Calculated properties

Within r2SCAN, a neutral Ga vacancy in AuGa2 (Fm-3m) (Ga-rich) is found to have a defect formation enthalpy ΔH$_{f}$ of 0.9 eV.
Within RPBE, the (10$\bar{1}$0) face of HfZr$_{2}$Mn$_{9}$ (P3m1) (remark: on the HfMn2 side of (10−10), nearest to Mn) is found to have an activation barrier E$_{a}$ for dissociating gaseous N$_{2}$ on the surface, calculated with the RPBE functional of 0.04 eV.
Within r²SCAN+rVV10, Ca$_{3}$Cu$_{2}$Sn$_{2}$P$_{4}$ (P$\bar{3}$m1) is found to have a D$_{calc}$ of 4.25 g/cc, a formation energy with respect to competing phases of 10 meV/atom and a cohesive energy E$_{c}$ of 4.09 eV per atom.
BaAg$_{6}$Sn$_{2}$ (R$\bar{3}$m) was studied in r²SCAN+rVV10, where its heat of formation equals -0.1 eV per atom.
Within r2SCAN, Cs$_{3}$Mo$_{2}$N$_{5}$ (I4$_{1}$) is found to have a D$_{calc}$ of 4.77 g/cc, a formation energy with respect to competing phases of 27 meV/atom and a cohesive energy E$_{c}$ of 4.28 eV per atom.
Within RPBE, the (010) face of Sc$_{5}$In (Cmmm) is found to have a nitrogen adsorption energy calculated with the RPBE functional of -3.48 eV.
Ba$_{8}$Cr$_{7}$SbF$_{40}$ (P1) was studied in r²SCAN+U, where its bulk elastic modulus equals 47 GPa.
MgSnSb$_{2}$ (I$\bar{4}$2d) (compare: mixture) was studied in LDA, where its V$_{0}$ (LDA) equals 33.32 Å³/atom and its LDA formation energy equals -0.106 eV per atom.
Within HSE06, CaFe$_{2}$I$_{8}$ (C2/m) is found to have a theoretical direct gap E$_{g}$^dir of 2.38 eV and a theoretical band gap in the presence of spin-orbit coupling of 2.13 eV.
The (10$\bar{1}$3) face of Ge$_{2}$Te$_{3}$ (P$\bar{3}$1m) was studied in r2SCAN, where its vacuum work function equals 4.9 eV.
Within r²SCAN+U, Li$_{4}$Ni$_{3}$MnFe$_{2}$W$_{2}$O$_{16}$ (Cm) is found to have a largest site-resolved magnetic moment of 3.87 μ_B, a J$_{s}$ of 0.04 T and an energy by which FM order is favored over the best competing order of -21 meV per magnetic atom.
Within HSE06, NbSiO$_{4}$ (Pnma) is found to have a theoretical band gap of 2.1 eV.
Within r2SCAN, the (012) face of Ti$_{4}$Nb$_{3}$Mo$_{2}$ (P$\bar{1}$) is found to have a surface formation energy of 2.4 J m-2.
The (110) surface of TaNb3 (Fm-3m) was studied in r2SCAN, where its meta-GGA (r2SCAN) adsorption energy for *F equals -2.216 eV.
Within r²SCANh, Cu3SbSe3 (Pnma) is found to have a theoretical direct gap E$_{g}$^dir of 1.56 eV, a theoretical band gap in the presence of spin-orbit coupling of 1.32 eV, a D$_{calc}$ of 6.26 g/cc and a formation energy with respect to competing phases of 8 meV/atom. Experimentally, it has an optical gap of 0.95 eV (roughly, from a Tauc plot for an indirect gap, at room temperature, by optical absorption, on a powder).
The (120) face of orthorhombic silver indium sulfide was studied in r²SCAN+rVV10, where its surface formation energy equals 0.6 J m-2.
Within r2SCAN, the (101) face of La$_{2}$Y$_{3}$Pt$_{4}$ (P2$_{1}$/c) is found to have a surface formation energy of 1.1 J m-2.
The (101) face of Er$_{2}$MgSe$_{4}$ (Pnma) (against: water) was studied in band alignment in G0W0 (on r²SCAN's bands) (remark: about 1.5 eV less on a face of like energy), where its G0W0 driving force for photocatalytic hydrogen evolution at pH 7 equals 1.46 eV.
Mg2ZnO3 (Cmc21) was studied in derived from HSE06, and from the study of doping limits (r²SCAN, against HSE06's band edges), where its energy difference between the n-type and p-type doping limits equals 4.89 eV.
Sc3RhO6 (R-3) was studied in r²SCAN+rVV10, without spin-orbit coupling, averaged at 300 K, over all directions, where its ⟨m$_{h}$*⟩ equals 3.58 m0.
Within r2SCAN, a neutral Be vacancy in Rb2Be2Si2O7 (Pnn2) (Be-rich) is found to have a defect formation enthalpy ΔH$_{f}$ of 9.2 eV.
The (123) face of TiTa$_{6}$W$_{5}$ (Immm) was studied in r2SCAN, where its vacuum work function equals 4.8 eV.
Within r²SCAN+rVV10, AuIn15Se16S8 (Cm) is found to have a volume of 32 Å³/atom.
Within r2SCAN, Ba$_{8}$Ta$_{7}$ReO$_{16}$N$_{8}$ (P4mm) is found to have a D$_{calc}$ of 8.59 g/cc, a formation energy with respect to competing phases of 79 meV/atom and a cohesive energy E$_{c}$ of 6.58 eV per atom.